Calculated properties

Task: estimate the HSE06 hybrid DFT result for ZrCo3Al2 [P4/mmm].
Answer: volume 13 Å³ per atom

Task: estimate the r2SCAN meta-GGA result for Ti4RhPd [P4/mmm, no. 123] (-2% (001) biaxial strain).
Answer: volume 15 Å³ per atom

Task: estimate the rVV10 result for BiSbAlS4I [Cm, no. 8].
Answer: volume 26 Å³ per atom

Q: What does r2SCAN meta-GGA give for hafnium orthosilicate [I4_1/amd, no. 141] (+1.5% (001) biaxial strain)?
A: The volume is 11 Å³ per atom.
When unstrained HfSiO4 (I41/amd) is measured, the volume is 10.73 Å³/atom (diffraction).

Q: What does GFN1-xTB (tight binding) give for ordered GaP0.6As0.2Sb0.2 [R3m, no. 160]?
A: The volume is 24 Å³ per atom.

Q: What does DFT-LDA give for In5PAs4 [I-4]?
A: The volume is 27 Å³ per atom.

Q: What does r2SCAN meta-GGA give for Fr2WOCl5 [I4mm, no. 107] (+3% (001) biaxial strain)?
A: The volume is 32 Å³ per atom.

Q: What does r2SCAN meta-GGA give for In4Al3As2Sb5 [R3m, no. 160]?
A: The volume is 31 Å³ per atom.